Calculated properties

At the r²SCAN level, LiMgBN<sub>2</sub> (I-4m2) shows a mean atomic volume of 12.6 Å³ per atom.

At the r²SCAN+rVV10 level, CaCd7Te8 (F-43m) shows a shear modulus of 10 GPa and a Young's modulus (Y) of 28 GPa.

According to r²SCAN, the (211) surface of Ta3Si2 (P4/mbm) has a specific surface energy of 2.13 J m-2.

At the r²SCAN, from the Fermi surface level, ZrSnTe (P4/nmm) shows an average unscreened plasma frequency of 2.19 eV.

At the HSE level, Zn4Te3S (P-43m) shows a calculated E<sub>g</sub>^dir of 2.02 eV.

At the r²SCAN, for the best-conducting or the mean polarisation level, ScIrGe (Pnma) (remark: above a zero of ε1 at 0.35 eV that is too damped to count) shows an energy ħω_pl of the lowest plasma resonance (highest-conductivity or mean polarisation) of 19.67 eV.

According to r²SCAN, Sr<sub>3</sub>MgGeN<sub>4</sub> (Pnna) has a shear modulus of 44 GPa and a Young's modulus (Y) of 113 GPa.

According to r²SCAN, Pr<sub>3</sub>Mg<sub>2</sub>Ga<sub>9</sub> (Immm) has a shear modulus of 46 GPa and a Young's modulus (Y) of 113 GPa.

According to r²SCANh, of the electrons alone, at long wavelengths, chalcopyrite silver gallium telluride has a birefringence magnitude of 0.012 and a real part of the refractive index of 2.975. In experiments on it, the size of the birefringence is 0.017 (at 15000 nm) and the refractive index is 3 (infrared refractive index).

At the r²SCAN level, Sc4Ge3O12 (P-1) shows an optical dielectric constant calculated with r2SCAN of 4.38.

According to r²SCAN, Al<sub>5</sub>As<sub>3</sub>S<sub>3</sub> (Cm) (temperature: 300, grain: 20) has a highest principal lattice thermal conductivity (LTC) at room temperature from an r2SCAN phonon BTE calculation of 22.60 W/(m K), a direction-averaged phonon thermal conductivity of the isotopically pure crystal at room temperature from the Boltzmann transport equation with r2SCAN of 20.69 W/(m K), a four-phonon contribution to the total scattering rate of heat-carrying phonons at room temperature (BTE, r2SCAN) of 6.4 %, a r2SCAN BTE mean free path Λ<sub>50</sub> at 50% thermal conductivity accumulation at room temperature of 221.4 nm, a BTE-calculated LTC along the a axis at room temperature using r2SCAN of 21.90 W/(m K) and a lattice thermal cond. κ<sub>latt</sub> ∥ b (T = 300 K, r2SCAN, Boltzmann eq.) of 18.19 W/(m K).

According to r²SCAN+rVV10, Sr<sub>14</sub>Nb<sub>6</sub>O<sub>29</sub> (P1) has a mass density of 5.21 g/cc, an E<sub>compound</sub> − E<sub>competing</sub> phases of 24 meV atom⁻¹ and an energy of cohesion of 6.27 eV/atom.

At the anisotropic Eliashberg theory in r²SCAN level, Ho<sub>2</sub>Ga<sub>3</sub>Si (P6/mmm) (spin-orbit: if heavy) shows a r2SCAN superconducting critical temperature from the anisotropic Eliashberg equations with any spin–orbit coupling (SOC) correction applied of 0.5 K.

According to r²SCAN, harmonic, Rb<sub>2</sub>Sn<sub>3</sub>O<sub>7</sub> (Pnma) (element: Rb) has a r2SCAN-calculated lowest optical vibrational frequency at Γ (minus sign for imaginary modes) of 36 1/cm, a highest zone-centre mode frequency from r²SCAN, neglecting LO–TO splitting of 755 1/cm, a r2SCAN frequency of the softest cell-doubling mode (imaginary shown as negative) of 22 1/cm, a max. imag. phonon freq. (r2SCAN, listed as negative, 0 if none) of 0 1/cm, a max. phonon freq. (r2SCAN) of 757 1/cm and a ⟨ω<sub>ph</sub>⟩ (r2SCAN) of 320 1/cm.

According to rev-vdW-DF2, ZrSiPo (P4/nmm) has a magnetic moment of 0.00 μ_B/atom.

At the r²SCAN level, Hf2MoAl3 (P63/mmc) (remark: the magnetic order is undecided) shows a magnetic moment of 0.00 μ_B/atom.